Simulation summary

## Mg3IrO6 (space group R-3), +2% biaxial strain in the (0001) plane
r2SCAN results
volume: 11 Å³ per atom

## B4 Nb3 (space group #71), uniaxially strained by +1.2% along [100]
r2SCAN results
volume: 11 Å³ per atom
experiment: unstrained B4 Nb3 (Immm): volume 10.97 Å³/atom (diffraction)